Calculated properties

Compound  Space group  System  measured  Theory  Remark  Result
ZnNiFeF6  P42nm  -  -  HSE06 hybrid DFT  -  electronic permittivity 2.38; refractive index 1.54; birefringence 0.027; reflectance below the gap 0.046; electronic polarisability 7.87 Å³ per formula unit
Sr2CrO3Br  P4/nmm  -  -  r2SCAN+U+rVV10  -  isochoric specific heat at 298 K 0.416 J/(g K)
A-phase VO2  P4/ncc  -  VO2 (monoclinic M1, P21/c): bulk modulus = 194 GPa (single crystal, 300 K, single-crystal XRD equation of state)  r2SCAN+U  -  highest mode slope -0.8 cm-1/GPa; highest mode Gruneisen parameter -0.14; least Gruneisen parameter of modes from 50 cm-1 -2.3; bulk modulus 157 GPa
BaCo2(PO4)2  R-3  -  -  r2SCAN+U  -  rms displacement at 298 K (Ba, c) 0.105 Å; rms displacement at 298 K (Ba, perpendicular to c) 0.092 Å; rms displacement at 298 K (Co, c) 0.092 Å; rms displacement at 298 K (Co, perpendicular to c) 0.068 Å; rms displacement at 298 K (P, c) 0.076 Å; rms displacement at 298 K (P, perpendicular to c) 0.063 Å
BaGdCuTe3  Cmcm  T = 300 K  -  r2SCAN+rVV10  -  frequency below which heat is carried in 100 nm grains (50%) 41 cm-1; frequency below which heat is carried in 100 nm grains (90%) 97 cm-1
In5SnSb3Te  P1  electrons in the conduction band  -  r2SCAN with spin–orbit coupling  The undoped crystal's own electrons and holes change the coefficient by 10 μV/K or more up to 10¹⁸ per cm³ at 600 K and up to 10¹⁹ at 900 K, and the second set's often at heavier doping and lower temperature too. Those values hang on the gap, and on giving electrons and holes the same relaxation time. r2SCAN usually makes a gap too narrow. HSE06 gives these bands a gap of 0.12 eV  Seebeck coefficient at 600 K (doping 1e+18 per cm³) -74 μV/K; Seebeck coefficient at 600 K (doping 1e+19 per cm³) -76 μV/K
Cs2Rb3KI6  C2/m  -  -  r2SCAN+rVV10  -  highest phonon frequency 111 cm-1; highest longitudinal phonon frequency at gamma 111 cm-1; mean phonon frequency 60 cm-1; Debye temperature of the mean phonon frequency 115 K; widest phonon gap 0 cm-1; zero point energy 11.2 meV/atom
Ga5O7(OH)  P63mc  -  -  r2SCAN meta-GGA  -  strongest infrared line 439 cm-1; strongest infrared line's intensity 2645 km/mol; total infrared intensity 9913 km/mol; highest polar longitudinal frequency 3562 cm-1
olivine-type Ca2SiSe4  -  T = 300 K  -  r2SCAN+rVV10  -  lattice thermal conductivity 2.3 W/(m K); isotopically pure lattice thermal conductivity 2.4 W/(m K); lattice thermal conductivity in 100 nm grains 1.7 W/(m K); lattice thermal diffusivity 1.7 mm²/s; isochoric heat capacity 1.37 MJ/(m³ K); heat capacity weighted anharmonic linewidth percent of frequency 1.7
CuAuAl2Se4  I-42m  -  -  r2SCAN meta-GGA  -  vibrational free energy (50 K) 30 meV/atom; vibrational free energy (100 K) 24 meV/atom; vibrational free energy (200 K) 0.0 meV/atom; vibrational free energy (298 K) -35 meV/atom; vibrational free energy (600 K) -183 meV/atom; vibrational free energy (1000 K) -439 meV/atom
Cu2SiSeS2  Imm2  p-type carriers  -  r2SCAN with spin–orbit coupling  The undoped crystal's own electrons and holes change the coefficient by 10 μV/K or more up to 10¹⁹ per cm³ at 600 K and up to 10²⁰ at 900 K, and the second set's often at heavier doping and lower temperature too. Those values, of which some even have their sign reversed, hang on the gap, and on giving electrons and holes the same relaxation time. r2SCAN usually makes a gap too narrow. HSE06 gives these bands a gap of 1.26 eV  highest power factor over relaxation time (300 K) 11 ×10¹⁰ W/(m K² s); highest power factor over relaxation time (600 K) 20 ×10¹⁰ W/(m K² s); highest power factor over relaxation time (900 K) 29 ×10¹⁰ W/(m K² s)
K3AsS3  P213  -  -  r2SCAN meta-GGA  signs depend on the cell's orientation  second-harmonic coefficient (d14) -0.50 pm/V
Sr(PF6)F  P-1  electrons in the conduction band  -  HSE06 with spin–orbit coupling  -  highest power factor over relaxation time (300 K) 3.2 ×10¹⁰ W/(m K² s); highest power factor over relaxation time (600 K) 9.0 ×10¹⁰ W/(m K² s); highest power factor over relaxation time (900 K) 16 ×10¹⁰ W/(m K² s)
CuSc5Te8  F-43m  -  -  r2SCAN+rVV10 and r2SCAN  -  strongest infrared line 179 cm-1; strongest infrared line's intensity 3443 km/mol; total infrared intensity 5401 km/mol; highest polar longitudinal frequency 262 cm-1
stannite Cu2CdSnSe4  I-42m  -  -  r2SCAN meta-GGA  -  rms displacement along one axis at 0 K (Cu) 0.056 Å; rms displacement along one axis at 0 K (Cd) 0.047 Å; rms displacement along one axis at 0 K (Sn) 0.039 Å; rms displacement along one axis at 0 K (Se) 0.044 Å
InS  P-6m2  -  -  r2SCAN with spin–orbit coupling  -  undoped conductivity over relaxation time (a, 900 K) 0.0016 ×10¹⁸ per Ω m s; undoped conductivity over relaxation time (c, 900 K) 0.0032 ×10¹⁸ per Ω m s
MgPdF6  P-31c  at 300 K  -  r2SCAN meta-GGA  -  lattice thermal conductivity within one 100 nm grain (a) 4.6 W/(m K); lattice thermal conductivity within one 100 nm grain (b) 4.6 W/(m K); lattice thermal conductivity within one 100 nm grain (c) 7.0 W/(m K)
K2ZnF4  I4/mmm  p-type carriers  -  HSE06 with spin–orbit coupling  -  Seebeck coefficient at 900 K (doping 1e+18 per cm³) 786 μV/K; Seebeck coefficient at 900 K (doping 1e+19 per cm³) 588 μV/K; Seebeck coefficient at 900 K (doping 1e+20 per cm³) 392 μV/K; Seebeck coefficient at 900 K (doping 1e+21 per cm³) 216 μV/K
tolovkite (IrSbS)  -  electrons in the conduction band  -  HSE06 with spin–orbit coupling  -  Seebeck coefficient at 300 K (doping 1e+18 per cm³) -659 μV/K; Seebeck coefficient at 300 K (doping 1e+19 per cm³) -461 μV/K; Seebeck coefficient at 300 K (doping 1e+20 per cm³) -268 μV/K; Seebeck coefficient at 300 K (doping 1e+21 per cm³) -113 μV/K
CaTi2O4-type MgCr2O4  -  -  MgCr2O4 (spinel, Fd-3m): static permittivity = 10  r2SCAN+U and HSE06  -  static dielectric constant 15.9
covellite CuS  P63/mmc  -  -  r2SCAN meta-GGA  -  highest mode slope 5.7 cm-1/GPa; highest mode Gruneisen parameter 1.13; least Gruneisen parameter of modes from 50 cm-1 -0.2; bulk modulus 89 GPa
BaRuIrO6  P312  T = 300 K  -  r2SCAN meta-GGA  -  median speed (heat carriers along the best direction) 1.9 km/s; median lifetime (heat carriers along the best direction) 8.0 ps
BaSe2S  P-421m  electrons in the conduction band  -  HSE06 with spin–orbit coupling  -  highest power factor over relaxation time (with a coefficient of at least 100 microvolt per K, 600 K) 15 ×10¹⁰ W/(m K² s)
Mg2WO5  Cmcm  -  -  r2SCAN meta-GGA  -  strongest infrared line 470 cm-1; strongest infrared line's intensity 2114 km/mol; total infrared intensity 8842 km/mol; highest polar longitudinal frequency 916 cm-1
FeCl2·2H2O  C2/m  -  -  r2SCAN+U+rVV10 and HSE06  has imaginary modes  highest polar longitudinal frequency 3629 cm-1
SiAsSe3  R-3  -  -  r2SCAN+rVV10 and r2SCAN  -  electron Frohlich coupling 0.889; electron polaron binding 18 meV; electron polaron mass 0.59 m_e; hole Frohlich coupling 1.31; hole polaron binding 27 meV; mean longitudinal polar phonon 20 meV
YPtAs  P63/mmc  -  -  r2SCAN meta-GGA  -  thermal pressure at 300 K (a) 4.3 MPa/K; thermal pressure at 300 K (b) 4.3 MPa/K; thermal pressure at 300 K (c) 3.2 MPa/K
V2O2(CN2)  P-3m1  -  -  r2SCAN meta-GGA  -  isochoric specific heat at 298 K 0.671 J/(g K)
KNaTeO3·3H2O  P31c  -  -  r2SCAN meta-GGA  -  strongest infrared line 3375 cm-1; strongest infrared line's intensity 3031 km/mol; total infrared intensity 14271 km/mol; highest polar longitudinal frequency 3428 cm-1
Ba2CuO2F  R-3m  -  -  HSE06 hybrid DFT  -  electronic permittivity 3.19; refractive index 1.79; birefringence 0.111; reflectance below the gap 0.080; electronic polarisability 13.0 Å³ per formula unit
Ti2O(PO4)2  C2/m  at 300 K  -  r2SCAN meta-GGA  -  lattice thermal conductivity (a) 3.9 W/(m K); lattice thermal conductivity (b) 7.6 W/(m K); lattice thermal conductivity (c) 3.0 W/(m K)
C14H16N2O8Zn  P-1  electrons  -  HSE06 with spin–orbit coupling  -  highest power factor over relaxation time (300 K) 7.3 ×10¹⁰ W/(m K² s); highest power factor over relaxation time (600 K) 11 ×10¹⁰ W/(m K² s); highest power factor over relaxation time (900 K) 12 ×10¹⁰ W/(m K² s)